First-principles data

Task: estimate the GGA-PBEsol result for trigonal YIn2Ga3N6 [P31m, trigonal].
Answer: ρ 6.164 g/cm^3, ⟨d_NN⟩ 2.000 Å, cell parameter a 5.861 Å, cell length c 5.539 Å, mean interatomic distance between indium and its 4 nearest neighbouring atoms 2.114 Å and mean interatomic distance between yttrium and its 4 nearest neighbouring atoms 2.207 Å

Task: estimate the GGA-PBE result for rhombohedral Zn2GaIn3O8 [R-3m, rhombohedral].
Answer: ρ 6.307 g/cm^3, ⟨d_NN⟩ 2.071 Å, cell parameter a 6.330 Å, cell length c 15.32 Å and mean interatomic distance between indium and its 6 nearest neighbouring atoms 2.193 Å

Q: What does GGA-PBEsol give for orthorhombic GdCo4Ni [Cmmm, orthorhombic]?
A: The ρ is 9.427 g/cm^3, the ⟨d_NN⟩ is 2.447 Å, the cell parameter a is 4.741 Å, the b-axis lattice constant is 8.616 Å, the cell length c is 3.895 Å and the mean interatomic distance between nickel and its 6 nearest neighbouring atoms is 2.466 Å.

Task: estimate the PBE+D3(BJ) result for monoclinic ZrS3 [P21/m, monoclinic].
Answer: ρ 3.844 g/cm^3, ⟨d_NN⟩ 2.338 Å, cell parameter a 5.084 Å, b-axis lattice constant 3.609 Å, cell length c 8.891 Å and conventional unit-cell parameter β 97.02 deg
Measurements on it find a density of 3.82 g/cm³ and a = 5.124, b = 3.624, c = 8.98 Å (diffraction, on the paper's own axes).

Task: estimate the GGA-PBEsol result for tetragonal SrPbZrRuO6 [I-4, tetragonal].
Answer: ρ 7.498 g/cm^3, ⟨d_NN⟩ 2.114 Å, cell parameter a 5.649 Å, cell length c 8.095 Å, mean interatomic distance between strontium and its 12 nearest neighbouring atoms 2.843 Å and mean interatomic distance between lead and its 12 nearest neighbouring atoms 2.844 Å

Q: What does GGA-PBEsol give for KInGa2 [Fm-3m]?
A: The ρ is 5.236 g/cm^3, the ⟨d_NN⟩ is 3.115 Å, the cell parameter a is 7.193 Å, the mean interatomic distance between indium and its 8 nearest neighbouring atoms is 3.115 Å and the mean interatomic distance between gallium and its 8 nearest neighbouring atoms is 3.115 Å.

Q: What does GGA-PBE give for hexagonal MgMn6Al2GaAs3 [P-6m2, hexagonal]?
A: The ρ is 6.213 g/cm^3, the ⟨d_NN⟩ is 2.565 Å, the cell parameter a is 5.104 Å, the cell length c is 8.322 Å, the mean interatomic distance between gallium and its 6 nearest neighbouring atoms is 2.567 Å and the mean interatomic distance between aluminum and its 6 nearest neighbouring atoms is 2.549 Å.

Task: estimate the GGA-PBEsol result for orthorhombic Pb3BaHF7 [Amm2, orthorhombic].
Answer: ρ 7.039 g/cm^3, ⟨d_NN⟩ 2.478 Å, cell parameter a 4.260 Å, b-axis lattice constant 8.303 Å, cell length c 11.91 Å and mean interatomic distance between lead and its 8 nearest neighbouring atoms 2.556 Å

Q: What does GGA-PBE give for monoclinic ordered Zr0.5Ti0.5O2 [P2/c, monoclinic]?
A: The ρ is 4.277 g/cm^3, the ⟨d_NN⟩ is 1.964 Å, the cell parameter a is 5.520 Å, the b-axis lattice constant is 5.536 Å, the cell length c is 5.834 Å and the conventional unit-cell parameter β is 117.8 deg.
Experimentally, Zr0.5Ti0.5O2 (orthorhombic, Pbcn) has a density of 5.15 g/cm³ (theoretical density from unit cell).

Task: estimate the GGA-PBEsol result for CdMg3ZnTe5 [Pm].
Answer: ρ 4.550 g/cm^3, ⟨d_NN⟩ 2.734 Å, cell parameter a 7.826 Å, b-axis lattice constant 4.504 Å, cell length c 18.60 Å and conventional unit-cell parameter β 98.26 deg

Task: estimate the GGA-PBEsol result for tetragonal Pb4HfZrTi2O12 [I4mm, tetragonal].
Answer: ρ 8.588 g/cm^3, ⟨d_NN⟩ 2.040 Å, cell parameter a 7.965 Å, cell length c 8.449 Å, mean interatomic distance between zirconium and its 6 nearest neighbouring atoms 2.096 Å and mean interatomic distance between hafnium and its 6 nearest neighbouring atoms 2.078 Å

Task: estimate the DFT-LDA result for Cd4STeSe2 [Pm].
Answer: ρ 5.730 g/cm^3, ⟨d_NN⟩ 2.581 Å, cell parameter a 6.037 Å, b-axis lattice constant 4.290 Å, cell length c 8.586 Å and conventional unit-cell parameter β 90.03 deg

Q: What does GGA-PBE give for tetragonal HfZr3Au6In6 [I-42m, tetragonal]?
A: The ρ is 11.78 g/cm^3, the ⟨d_NN⟩ is 3.036 Å, the cell parameter a is 6.093 Å, the cell length c is 17.65 Å, the mean interatomic distance between zirconium and its 12 nearest neighbouring atoms is 3.066 Å and the mean interatomic distance between hafnium and its 12 nearest neighbouring atoms is 3.087 Å.

Q: What does DFT-LDA give for tetragonal ordered K0.5Na1.5Ga3 [I4mm, tetragonal]?
A: The ρ is 3.821 g/cm^3, the ⟨d_NN⟩ is 2.723 Å, the cell parameter a is 5.864 Å, the cell length c is 13.30 Å, the average nearest-neighbor distance for potassium atoms is 3.027 Å and the average nearest-neighbor distance for sodium atoms is 3.118 Å.

Q: What does r²SCAN give for trigonal ordered Zr0.25Ti0.75Re2 [P3m1, trigonal]?
A: The ρ is 14.51 g/cm^3, the ⟨d_NN⟩ is 2.690 Å, the cell parameter a is 5.190 Å, the cell length c is 8.460 Å, the mean interatomic distance between zirconium and its 16 nearest neighbouring atoms is 3.084 Å and the mean interatomic distance between titanium and its 16 nearest neighbouring atoms is 3.066 Å.

Task: estimate the GGA-PBE result for monoclinic In4Al3GaN8 [Pm, monoclinic].
Answer: ρ 5.612 g/cm^3, ⟨d_NN⟩ 1.987 Å, cell parameter a 5.841 Å, b-axis lattice constant 3.349 Å, cell length c 10.92 Å and conventional unit-cell parameter β 90.19 deg

Q: What does GGA-PBEsol give for hexagonal SnO2 [P6422, hexagonal]?
A: The ρ is 3.707 g/cm^3, the ⟨d_NN⟩ is 1.929 Å, the cell parameter a is 5.968 Å, the cell length c is 6.567 Å and the mean interatomic distance between tin and its 4 nearest neighbouring atoms is 1.929 Å.
As measured, SnO2 (P42/mnm) has a density of 7 g/cm³ (288 to 298 K).

Q: What does GGA-PBEsol give for orthorhombic ZnIn2Se4 [Aem2, orthorhombic]?
A: The ρ is 5.471 g/cm^3, the ⟨d_NN⟩ is 2.519 Å, the cell parameter a is 8.034 Å, the b-axis lattice constant is 8.043 Å, the cell length c is 11.48 Å and the mean interatomic distance between zinc and its 4 nearest neighbouring atoms is 2.464 Å.
When ZnIn2Se4 (defect chalcopyrite, I-4) is measured, the density is 5.44 g/cm³.

Task: estimate the GGA-PBEsol result for cubic Mg3As2P4 [P-43m, cubic].
Answer: ρ 2.878 g/cm^3, ⟨d_NN⟩ 2.512 Å, cell parameter a 5.848 Å and mean interatomic distance between arsenic and its 4 nearest neighbouring atoms 2.532 Å

Q: What does rev-vdW-DF2 give for In2Ga3BN6 [P-6]?
A: The ρ is 4.689 g/cm^3, the ⟨d_NN⟩ is 1.758 Å, the cell parameter a is 5.562 Å, the cell length c is 7.054 Å, the mean interatomic distance between boron and its 3 nearest neighbouring atoms is 1.517 Å and the mean interatomic distance between gallium and its 3 nearest neighbouring atoms is 1.842 Å.

Task: estimate the PBE+D3(BJ) result for monoclinic ZrPtP2F2 [Pm, monoclinic].
Answer: ρ 5.949 g/cm^3, ⟨d_NN⟩ 2.158 Å and conventional unit-cell parameter β 92.04 deg

Task: estimate the GGA-PBEsol result for monoclinic ZnCd3S3Se [Cm, monoclinic].
Answer: ρ 4.970 g/cm^3, ⟨d_NN⟩ 2.443 Å, cell parameter a 15.13 Å, b-axis lattice constant 4.066 Å, cell length c 7.098 Å and conventional unit-cell parameter β 117.9 deg

Q: What does GGA-PBEsol give for monoclinic ordered Ga0.5In1.5O3 [Pm, monoclinic]?
A: The ρ is 6.787 g/cm^3, the ⟨d_NN⟩ is 2.032 Å, the cell parameter a is 5.913 Å, the b-axis lattice constant is 3.401 Å, the cell length c is 6.512 Å and the conventional unit-cell parameter β is 107.6 deg.

Task: estimate the GGA-PBE result for Si7Ge2C2Sn3 [Cm].
Answer: ρ 4.218 g/cm^3, ⟨d_NN⟩ 2.192 Å, cell parameter a 17.04 Å, b-axis lattice constant 3.868 Å, cell length c 9.301 Å and conventional unit-cell parameter β 112.0 deg